DFT results

Within SevenNet-0 (machine-learned potential), BaSiF₆ (barium hexafluorosilicate) (Fm3̄m) is found to have an average volume per atom of 20.3 Å^3/atom. Experimentally, BaSiF6 (R-3m) has a volume of 13.08 Å³/atom (diffraction).
ZrCuSiAs (P4/nmm) was studied in PET-OMat-S (machine-learned potential), where its average volume per atom equals 16.3 Å^3/atom.